Computed values

Tl2PbP4O12 (I-4) | at 0 K, r²SCAN | largest component of the clamped Pockels tensor: 4.54 pm/V | n³r^S in the optimum orientation: 24.8 pm/V | highest ratio of constant-strain n³r to relative permittivity along the field: 1.52 pm/V
Ge2As2Se5 (P-3m1) | hybrid DFT (HSE06) | calculated direct gap Eg^dir: 0.71 eV
Au2AgAl (Fm-3m, no. 225) | DFT (r2SCAN) | formation energy per atom: -0.2 eV/atom
Na2PtH2 (I4/mmm, no. 139) | DFT (r2SCAN) | net magnetic moment μ: 0.0 μB per atom
CaPtH6 (F-43m, no. 216) | DFT (r2SCAN) | net magnetic moment μ: 0.0 μB per atom
KNbO2F2 (P21/m) | hybrid DFT (HSE06) | calculated direct gap Eg^dir: 5.32 eV
SrSb2Te (P4/mmm), wavelength: 532, thickness: 10 | PBEsol, for the best-conducting or the mean polarisation | energy of the lowest-lying plasmon mode for the most conducting or the mean polarization: 14.21 eV
RbOCN (Ima2, no. 46) | r²SCAN+rVV10 | atomic volume: 18 Å³/atom
AcInN2 (P63/mmc) | DFT (r2SCAN) | crystallographic density Dx: 9.61 g/cc | E_hull (compound itself excluded from the hull): 145 meV atom⁻¹ | cohesive energy (E_coh): 4.43 eV/atom
LiMgCd (P3m1, no. 156) | DFT (r2SCAN) | formation energy per atom: -0.2 eV/atom
RbScS2 (R-3m, no. 166), temperature: 300, mass of: Rb, mass: 23.0 | Boltzmann equation in r²SCAN, with Rb's mass set to 23 | relative coherence contribution to the lattice thermal conductivity at room temperature (BTE, r2SCAN, one element's mass changed): 2 % | four-phonon contribution to the total scattering rate of heat-carrying phonons at room temperature with one element's mass modified (BTE, r2SCAN): 11 % | phonon mean free path at 50% cumulative lattice thermal conductivity at room temperature (BTE, r2SCAN, one element's mass changed): 13.3 nm
LuZr2Be3B3 (P-6m2, no. 187) | DFT (r2SCAN) | formation energy per atom: -0.5 eV/atom
Mo2Ru5BeB2 (P4/mbm, no. 127) | DFT (r2SCAN) | TDDFT reflectance at 58.4 nm: 33.5 % | TDDFT reflectance at 30.4 nm: 1.26 % | inverse absorption coefficient α⁻¹ at 58.4 nm from time-dependent density functional theory: 4.7 nm | inverse absorption coefficient α⁻¹ at 30.4 nm from time-dependent density functional theory: 12.0 nm
CaHSeI (Ima2) | r²SCAN, Reuss's bound at 300 K | r2SCAN Reuss-averaged bulk modulus at room temperature: 11.4 GPa
Lu2Sn2O7 (Fd-3m) | DFT (r2SCAN) | maximum eigenvalue of the hole effective-mass tensor: 1.91 m_e | energy separation to the next band at the valence band maximum: 0.00 eV | smallest splitting between the lowest and next conduction bands near the conduction band minimum: 1.97 eV | smallest separation ΔE_min to the next band for near-edge hole states: 0.00 eV | absolute CBM offset between spin channels: 0.00 eV | splitting between the spin-up and spin-down valence band maxima: 0.00 eV
NaCaBiSe3 (C2/m, no. 12) | hybrid DFT (HSE06) | calculated bandgap: 2.3 eV
AgO (Pm-3m, no. 221) | DFT (r2SCAN) | atomic volume: 13 Å³/atom [measured: AgO (C2/c): volume = 13.33 Å³/atom (diffraction)]
Ba2Pd4Sb2S (P-3m1, no. 164) | DFT (r2SCAN) | mean absorption cross section per unit volume of a small sphere in water at wavelengths from 700 to 1350 nm: 8.0 μm² per μm³ | mean absorption cross section per unit volume of a small sphere in water at wavelengths from 400 to 700 nm: 27.5 μm² per μm³
GaSbO4 (P21212, no. 18) | hybrid DFT (HSE06) | calculated direct gap Eg^dir: 3.43 eV | crystallographic density Dx: 6.70 g/cc | E_hull (compound itself excluded from the hull): 19 meV atom⁻¹ [measured: GaSbO4 (tetragonal, P42/mnm): density = 6.57 g/cm³ (powder, from lattice parameters, X-ray density)]
BaNbSbO6 (Pc, no. 7) | DD-r²SCANH with spin-orbit coupling | calculated bandgap: 4.4 eV
In2S3 (Fddd) | r²SCAN+rVV10 | lowest optic-mode frequency ω_opt,min: 47 cm⁻¹ | highest zone-centre vibrational frequency including the LO shift: 316 cm⁻¹
HfSeS2 (Pm, no. 6) | r²SCAN+D4 | net magnetic moment μ: 0.0 μB per atom
PtP2I2 (P21/c, no. 14) | r²SCAN+rVV10 (remark: without LO-TO splitting) | maximum zone-center phonon frequency (no LO-TO splitting): 498 cm⁻¹
Tl2YSbS4 (R-3m, no. 166) | r²SCAN, averaged at 300 K | direction-averaged hole mass: 0.37 m_e
Zr6IrIn2 (P-62m, no. 189) | DFT (r2SCAN) | formation energy per atom: -0.5 eV/atom
Y3RuI3 (P21/m, no. 11) | r²SCAN+rVV10 | maximum plasma frequency over all directions: 1.33 eV | ratio of the second-smallest to the smallest plasma frequency: 1.2
Tb3Rh2Pd2In (P4/mmm, no. 123) | a learned potential, at 300 K with vibrations, on a structure that the potential relaxed and DFT didn't | mean atomic volume at room temperature from a machine-learned force field with lattice vibrations: 19.61 Å³/atom
KN3 (P4/mmm, no. 123) | a fit to the RPA's screening (on r²SCAN's bands) | screening wavenumber: 1.35 Å⁻¹
RuBi4Br2 (C2/m, no. 12) | r²SCAN+rVV10 | crystallographic density Dx: 8.28 g/cc | E_hull (compound itself excluded from the hull): -19 meV atom⁻¹ | cohesive energy (E_coh): 3.16 eV/atom
SnSO4 (Pnma, no. 62) | hybrid DFT (HSE06) | atomic volume: 16 Å³/atom [measured: volume = 13.87 Å³/atom (diffraction)]
pyrite-type OsTe2 | DFT (r2SCAN) | crystallographic density Dx: 11.07 g/cc | E_hull (compound itself excluded from the hull): 15 meV atom⁻¹ | cohesive energy (E_coh): 4.35 eV/atom | N(EF): 0.02 per eV per atom
KBaHg2Sn2 (P-3m1, no. 164) | DFT (r2SCAN) (remark: the magnetic order is undecided) | net magnetic moment μ: 0.1 μB per atom